Computed values

When Mn3AuN [P-4m2] (+3% biaxial strain in the (110) plane) is calculated with SCAN, the density of states N(E) averaged over approximately E<sub>F</sub> ± 0.4 eV is 0.407 states/eV per atom, the max. atomic spin moment m<sub>s</sub> is 3.830 Bohr magnetons, the E<sub>strain</sub> is 17.60 meV/atom and the mean in-plane stress σ<sub>∥</sub> (positive = tensile) is 7.167 GPa.
We ran BEEF-vdW on Pt<sub>3</sub>TiTeSe<sub>7</sub> [Cm, No. 8] (remark: doubtful: it relaxed to a cell whose proportions differ from the given one's by over 8%) and found that its density of states N(E) averaged over approximately E<sub>F</sub> ± 0.4 eV is 0.175 states/eV per atom.
When Sc<sub>4</sub>ZrTaCo<sub>6</sub> [I4/mmm, No. 139] is calculated with PBEsol+SOC, the density of states N(E) averaged over approximately E<sub>F</sub> ± 0.4 eV is 0.751 states/eV per atom, the max. atomic spin moment m<sub>s</sub> is 0.682 Bohr magnetons and the maximum absolute local orbital moment is 0.038 Bohr magnetons.
When Ti<sub>2</sub>Se<sub>3</sub>Te [P-6m2, No. 187] is calculated with DFT (LDA), the density of states N(E) averaged over approximately E<sub>F</sub> ± 0.4 eV is 0.685 states/eV per atom.
We ran HSEsol on Zr<sub>2</sub>Ti<sub>2</sub>Si<sub>3</sub>GeTe<sub>4</sub> [C2, No. 5] and found that its density of states N(E) averaged over approximately E<sub>F</sub> ± 0.4 eV is 0.163 states/eV per atom.
When La<sub>2</sub>Pd [Pnma, No. 62] is calculated with DFT-PBEsol, the density of states N(E) averaged over approximately E<sub>F</sub> ± 0.4 eV is 1.049 states/eV per atom.
We ran rev-vdW-DF2 on PtPdSe<sub>3</sub>S [P-1, No. 2] (P-1 order with 42% unlike pairs) (remark: doubtful: it relaxed to a cell whose proportions differ from the given one's by over 8%) and found that its density of states N(E) averaged over approximately E<sub>F</sub> ± 0.4 eV is 0.256 states/eV per atom and its energy per atom referenced to the Cm atomic arrangement is 1.716 meV/atom.
When Sr<sub>2</sub>Fe<sub>3</sub>O<sub>5</sub> [Cmmm, No. 65] (spins alternating (001) planes) is calculated with DFT-PBEsol, the density of states N(E) averaged over approximately E<sub>F</sub> ± 0.4 eV is 0.684 states/eV per atom, the max. atomic spin moment m<sub>s</sub> is 2.575 Bohr magnetons and the ΔE relative to the FM-initialized calculation is 88.88 meV per Fe atom.
When TiRu<sub>6</sub>Si<sub>5</sub> [Cmmm, No. 65] is calculated with OFR2, the density of states N(E) averaged over approximately E<sub>F</sub> ± 0.4 eV is 0.189 states/eV per atom.
We ran DFT (LDA) on Zr<sub>4</sub>SnSe<sub>10</sub> [C2/m, No. 12] and found that its density of states N(E) averaged over approximately E<sub>F</sub> ± 0.4 eV is 0.172 states/eV per atom.
When Zr3W3C5 [Cm] (-1% biaxial strain in the (001) plane) is calculated with rev-vdW-DF2, the density of states N(E) averaged over approximately E<sub>F</sub> ± 0.4 eV is 0.368 states/eV per atom, the E<sub>strain</sub> is 3.616 meV/atom and the mean in-plane stress σ<sub>∥</sub> (positive = tensile) is -4.593 GPa.
When Nb<sub>3</sub>Cr<sub>3</sub>C<sub>2</sub>N<sub>4</sub> [P3m1, No. 156] is calculated with TPSS, the density of states N(E) averaged over approximately E<sub>F</sub> ± 0.4 eV is 0.500 states/eV per atom, the spin polarization around the Fermi energy is 31.76 % and the max. atomic spin moment m<sub>s</sub> is 2.706 Bohr magnetons.
We ran DFT-r2SCAN on Ag<sub>2</sub>CuAu<sub>9</sub> [C2/m, No. 12] (+1.5% biaxial strain in the (100) plane) and found that its density of states N(E) averaged over approximately E<sub>F</sub> ± 0.4 eV is 0.253 states/eV per atom, its E<sub>strain</sub> is 3.626 meV/atom and its mean in-plane stress σ<sub>∥</sub> (positive = tensile) is 2.156 GPa.
When Pt2Ni9Ge [I4/mmm] (I4/mmm order with 67% unlike pairs) is calculated with BEEF-vdW, the density of states N(E) averaged over approximately E<sub>F</sub> ± 0.4 eV is 1.354 states/eV per atom, the spin polarization around the Fermi energy is -40.53 % and the max. atomic spin moment m<sub>s</sub> is 0.569 Bohr magnetons.
We ran mBEEF on Sc<sub>4</sub>SbS<sub>2</sub> [Cmcm, No. 63] (-4.5% biaxial strain in the (001) plane) and found that its density of states N(E) averaged over approximately E<sub>F</sub> ± 0.4 eV is 0.514 states/eV per atom.
When Hf<sub>2</sub>Zr<sub>2</sub>Se<sub>7</sub>Te [Cm, No. 8] (+1% uniaxial strain along [001]) is calculated with rVV10, the density of states N(E) averaged over approximately E<sub>F</sub> ± 0.4 eV is 0.184 states/eV per atom, the E<sub>strain</sub> is 0.753 meV/atom and the σ<sub>uniaxial</sub> (tensile > 0) is 0.920 GPa.
We ran DFT-PBEsol on NbCoNiAl [P4/nmm, No. 129] and found that its density of states N(E) averaged over approximately E<sub>F</sub> ± 0.4 eV is 0.724 states/eV per atom, its spin polarization around the Fermi energy is -15.44 % and its energy per atom referenced to the F-43m atomic arrangement is -19.39 meV/atom.
When Ti2Ru4Ni2Al3Si [I4mm] (-2% biaxial strain in the (001) plane) is calculated with DFT-r2SCAN, the density of states N(E) averaged over approximately E<sub>F</sub> ± 0.4 eV is 0.357 states/eV per atom, the E<sub>strain</sub> is 15.32 meV/atom and the mean in-plane stress σ<sub>∥</sub> (positive = tensile) is -9.312 GPa.
We ran DFT-HSE06 on MnFe<sub>8</sub>Co<sub>2</sub>Ni [Pmm2, No. 25] (on the lattice of MnFe8Pt2Ni) (remark: doubtful: the cell isn't fully relaxed) and found that its density of states N(E) averaged over approximately E<sub>F</sub> ± 0.4 eV is 0.360 states/eV per atom, its spin polarization around the Fermi energy is -34.09 % and its max. atomic spin moment m<sub>s</sub> is 3.938 Bohr magnetons.
Experimentally, Mn2AlB2 (Cmmm) has an ordered moment of 0.71 μB (for Mn, 1.6 K, neutron powder diffraction). When Mn2AlB2 MAB phase [Cmmm] (spins up-up-down) is calculated with DFT-PBEsol, the density of states N(E) averaged over approximately E<sub>F</sub> ± 0.4 eV is 0.596 states/eV per atom, the spin polarization around the Fermi energy is 13.03 %, the max. atomic spin moment m<sub>s</sub> is 0.308 Bohr magnetons and the energy relative to the solution from a ferromagnetic initial guess is 0.000 meV per Mn atom.
We ran DFT-HSE06 on Nb<sub>11</sub>Ta [Cmmm, No. 65] (at 6 GPa) and found that its density of states N(E) averaged over approximately E<sub>F</sub> ± 0.4 eV is 1.157 states/eV per atom.
When NbTiCo10 [R-3] is calculated with BEEF-vdW (remark: doubtful), the density of states N(E) averaged over approximately E<sub>F</sub> ± 0.4 eV is 1.219 states/eV per atom, the spin polarization around the Fermi energy is -48.24 % and the max. atomic spin moment m<sub>s</sub> is 1.384 Bohr magnetons.
We ran DFT-r2SCAN on Nb2MoAl12 [Cm] and found that its density of states N(E) averaged over approximately E<sub>F</sub> ± 0.4 eV is 0.419 states/eV per atom.
When YNi<sub>4</sub>B [P6/mmm, No. 191] (-0.5% biaxial strain in the (0001) plane) is calculated with DFT-r2SCAN, the density of states N(E) averaged over approximately E<sub>F</sub> ± 0.4 eV is 0.552 states/eV per atom, the E<sub>strain</sub> is 0.663 meV/atom and the mean in-plane stress σ<sub>∥</sub> (positive = tensile) is -1.558 GPa.